{"formula": "(010) Y2ScN3 surface", "sg": "Immm, no. 71", "case": "d_slab = 9.5 Å", "xc": "PBEsol", "ionization potential [eV]": 3.26}
{"formula": "Pb3O4", "sg": "Pbam, no. 55", "case": "selenium replacing lead (site 1 of 2), 1 out of 12", "experiment": "undoped Pb3O4 (P42/mbc): band gap = 2.1 eV (powder, optical)", "xc": "DD-r2SCANH", "calculated width of the largest electronic gap close to EF [eV]": 2.379, "calculated occupied-unoccupied gap [eV]": 2.379}
{"formula": "VFe2Pt3", "case": "(110) film, ~8 Å slab cut parallel to {110} of the tetragonal parent structure, with Os occupying the outermost Fe sites", "xc": "PBEsol", "remark": "doubtful", "workfunction [eV]": 5.20}
{"formula": "MgScRhZn", "sg": "F-43m, no. 216", "case": "palladium replacing rhodium, 1 out of 8", "xc": "r2SCAN", "average DOS within approximately ±0.4 eV of the Fermi level [states/eV per atom]": 0.560}
{"formula": "(311) Pd surface", "sg": "Fm-3m, no. 225", "case": "d_slab = 8.2 Å", "xc": "vdW-DF-C09", "average DOS within approximately ±0.2 eV of the Fermi level [states/eV per atom]": 2.170}
{"formula": "KAuS3", "sg": "C2/c, no. 15", "case": "neutral sulfur vacancy (4-fold site), 30-atom supercell", "xc": "HSE06", "calculated width of the largest electronic gap close to EF [eV]": 2.350, "calculated occupied-unoccupied gap [eV]": 2.350}
{"formula": "Mg2Mo4NiRh5", "sg": "I4/mmm, no. 139", "xc": "r2SCAN", "crystal density [g/cc]": 9.658, "mean NN distance [angstrom]": 2.685, "a-axis lattice constant [angstrom]": 3.936, "c [angstrom]": 22.32, "mean separation ⟨d⟩ between rhodium and its 12 closest neighbors [angstrom]": 2.731, "mean separation ⟨d⟩ between nickel and its 12 closest neighbors [angstrom]": 2.744}
{"formula": "Hf2ZrW3N6", "sg": "P3, no. 143", "xc": "LAK", "remark": "doubtful: it includes the strain energy of another functional's geometry", "ΔH_mix relative to HfWN2 (P-6) and ZrWN2 (P-6) [meV per atom]": 2.168}
{"formula": "Ca2CuO3", "sg": "Immm, no. 71", "case": "hydrogen replacing oxygen (next to 1 Cu), H doping level: 3.7%", "xc": "LDA", "average DOS within approximately ±0.4 eV of the Fermi level [states/eV per atom]": 0.146}
{"formula": "BaSr2Ca3", "sg": "P4/mmm, no. 123", "case": "yttrium replacing strontium, 1 out of 8", "xc": "HSE06", "remark": "doubtful: it includes the strain energy of another functional's geometry", "energy of substitution [eV]": 0.59}
{"formula": "In5Al3As6Sb2", "sg": "P1", "case": "neutral Sb-on-In antisite (site 5 of 5), 32-atom cell, from the pure elements", "xc": "HSE06", "remark": "doubtful: it includes the strain energy of another functional's geometry", "defect formation energy [eV]": 2.16}
{"formula": "Ga3AlP2As2", "sg": "Amm2, no. 38", "xc": "HSE06", "calculated width of the largest electronic gap close to EF [eV]": 1.901, "calculated occupied-unoccupied gap [eV]": 1.901}